Simulation summary

Formula & Space group & Functional & Remark & Result & lab value \\
\hline
InAuCu2Sn8 & I4/mmm & r2SCAN & - & lowest optical phonon at the zone centre (negative if imaginary) 36.23 cm⁻¹ & - \\
YIr2B2 & Fddd & r2SCAN & - & density of states within about 0.2 eV of the Fermi level 0.429 states/eV per atom & - \\
Mo2Si & P-3m1 & LDA & - & density of states within about 0.2 eV of the Fermi level 0.640 states/eV per atom; mean Fermi velocity 5.658 10⁵ m/s & - \\
PbZrCaO5 & P-1 & BLYP & - & calculated band gap 1.6 eV & - \\
Pb3ZrSr4O12 & P-1 & PBEsol & - & static permittivity 25 & - \\
L12 TiAl3 & Pm-3m & r2SCAN & - & bulk modulus 116 GPa & TiAl3 (I4/mmm): bulk modulus = 97 GPa (ultrasonic pulse echo) \\
GaPd2Mg & Cmcm & PBEsol & - & energy of formation -0.7 eV/atom & - \\
Al2CaSiGeO8 & P3 & LDA & doubtful & hole mass (harmonic mean over directions) 5.418 m_e & - \\
Au5Cr & Cmmm & HSEsol & - & volume 17 Å³/atom & - \\
Nb3TiC2 & P3m1 & SevenNet-0 (machine-learned potential) & - & volume 14 Å³/atom & - \\
W3Nb & P4/mmm & PBEsol+DMFT & - & largest lasting moment of a d shell in the paramagnet 0.000 μB; largest instantaneous moment of a d shell 1.695 μB; mass enhancement of the quasiparticles 1.015 & - \\
Mn6Mo2W & Fmmm & SevenNet-l3i5 (machine-learned potential) & - & elastic Debye temperature 353.6 K & - \\